DFT results

Crystal & Space group & Case & Theory & Remark & Result & measured \\
\hline
TiInSeS & No. 160 & using the ZrInSeS cell parameters & SevenNet-0 (machine-learned potential) & without LO-TO splitting & highest zone-center phonon 263 cm⁻¹ & - \\
zinc-blende InSb & F-43m & - & B3PW91 & - & calculated band gap 0.51 eV & band gap 0.23 eV (zinc blende, literature experimental data extrapolated to 0 K) \\
CoGa$_{2}$Se$_{4}$ & No. 121 & -0.75% (001) biaxial strain & HSE06 hybrid DFT & - & highest zone-centre vibration of the computed cell 298.8 cm⁻¹; largest spin moment on one atom 2.584 μB; energy relative to the unstrained cell 0.660 meV/atom; mean in-plane stress, positive in tension -0.614 GPa & - \\
RbMgAuS2 & Cmme & - & DFT (PBEsol) & without LO-TO splitting & highest zone-center phonon 370 cm⁻¹ & - \\
Sr$_{3}$Al$_{2}$As$_{3}$P & No. 5 & - & r2SCAN meta-GGA & - & lowest optical phonon at the zone centre (negative if imaginary) 58.93 cm⁻¹ & - \\
MgSc2SeSTe2 & P1 & - & DFT (PBEsol) & - & formation energy -1.13 eV per atom & - \\
Ba2SrCa & Cmmm & - & HSE06 hybrid DFT & doubtful: it includes the strain energy of another functional's geometry & formation energy 0.03 eV per atom & - \\
Rb$_{2}$Na$_{2}$MgZn$_{3}$As$_{4}$ & No. 42 & - & r2SCAN meta-GGA & doubtful & hole mass (harmonic mean over directions) 0.473 m_e & - \\
BaMg$_{8}$As$_{6}$ & No. 148 & - & DFT-LDA & - & electron effective mass 0.08 electron masses & - \\
FrCsAgGaF$_{6}$ & No. 216 & - & r2SCAN meta-GGA & - & mean electronic relative permittivity 2.579; long-wavelength refractive index (mean over directions) 1.606; birefringence (extraordinary less ordinary index) 0.000 & - \\
NbWRuC$_{3}$ & No. 38 & - & HSE06 hybrid DFT & - & formation energy -0.02 eV per atom & - \\
Rb$_{2}$CaCl$_{4}$ & No. 139 & - & B3LYP & - & calculated smallest direct gap 6.593 eV & - \\
CaAl2B2O7 & R32 & at 4 GPa & HSEsol & - & calculated smallest direct gap 6.573 eV & - \\
NaK$_{2}$Rb$_{2}$F$_{5}$ & No. 12 & - & DFT (PBEsol) & without LO-TO splitting & highest zone-center phonon 273 cm⁻¹ & - \\
LuAl$_{2}$Si$_{2}$ & No. 164 & +1.6% (0001) biaxial strain & rev-vdW-DF2 & - & density of states within about 0.2 eV of the Fermi level 0.277 states/eV per atom; energy relative to the unstrained cell 3.480 meV/atom; mean in-plane stress, positive in tension 2.205 GPa & - \\
CsYCdCl6 & P312 & - & optB86b-vdW & - & volume 33.6 Å³ per atom & - \\
Zr5Zn & P-62m & +1.5% shear strain between [1-100] and [11-20] & MACE-MPA-0 (machine-learned potential) & - & lowest optical phonon at the zone centre (negative if imaginary) 68.57 cm⁻¹ & - \\
InGaY4As6 & Cm & - & r2SCAN meta-GGA & doubtful & formation energy -1.03 eV per atom & - \\
BaMgCd & No. 187 & using the BaMgAg cell parameters & DFT-LDA & - & density of states within about 0.2 eV of the Fermi level 1.060 states/eV per atom; mean Fermi velocity 3.545 10⁵ m/s & - \\
Li2BaCaSb2 & P-3m1 & - & r2SCAN meta-GGA & - & calculated smallest direct gap 1.127 eV & - \\
TiVMoPt & No. 216 & - & DFT (PBEsol) & - & volume 14.5 Å³ per atom & - \\
BaMg$_{2}$InGa & No. 107 & - & PET-MAD-S 1.6 (machine-learned potential) & without LO-TO splitting & highest zone-center phonon 210 cm⁻¹ & - \\
Rh$_{2}$Cu$_{3}$ & No. 12 & - & PET-OMat-S (machine-learned potential) & - & volume 12.9 Å³ per atom & - \\
Sc$_{2}$RuNi & No. 123 & pressurized to 5 GPa & r2SCAN+rVV10 & - & density of states within about 0.2 eV of the Fermi level 0.376 states/eV per atom & - \\